Crystal & Space group & System & Functional & Remark & Result & lab value \\
\hline
Na4Cd3PaO8 & R-3m & - & r2SCAN meta-GGA & - & spin-wave stiffness coefficient 533 meV Å²; exchange constant A 1.0 pJ/m & - \\
FeLu on amorphous SiO2 & - & - & r2SCAN meta-GGA & a learned potential made the glass; the effective work function missed its lab check & rigid work of separation 1.930 J/m^2 & - \\
glassy Co$_{0.7}$Hf$_{0.15}$Si$_{0.15}$ & - & - & r2SCAN meta-GGA & a learned potential made the glass; the density missed its lab check & mean coordination by solid-angle shells 12.285; mean bond length by solid-angle shells 2.596 Å & - \\
Bi$_{2}$Ge$_{3}$Se$_{6}$ & R3m & - & HSE06 + spin-orbit coupling & - & intrinsic σ/τ along c at room temperature 16 ×10¹⁸ per Ω m s; intrinsic σ/τ along c at 600 K 14 ×10¹⁸ per Ω m s; intrinsic σ/τ along c at 900 K 14 ×10¹⁸ per Ω m s & - \\
Ba2RhTeO6 & R-3m & holes & HSE06 + spin-orbit coupling & - & maximum PF/τ at room temperature 12 ×10¹⁰ W/(m K² s); maximum PF/τ at 600 K 22 ×10¹⁰ W/(m K² s); maximum PF/τ at 900 K 31 ×10¹⁰ W/(m K² s) & - \\
CdZnO2 & Pna21 & Pr on Cd's site, in the growth that favours it most & r2SCAN with HSE06 band edges & further charges may be stable & defect formation energy with E$_{F}$ halfway between the VBM and CBM -0.85 eV & - \\
LaFe4Al & Cmmm & - & r2SCAN meta-GGA & - & elastic anisotropy index Aᵁ 0.57 & - \\
Sr$_{4}$V$_{2}$O$_{4}$(Se$_{2}$O$_{5}$)(SeO$_{3}$)$_{4}$ & Fdd2 & at the r2SCAN geometry & G0W0 from HSE06 & - & calculated energy band gap 5.44 eV & band gap 2.66 eV (powder, UV-vis diffuse reflectance) \\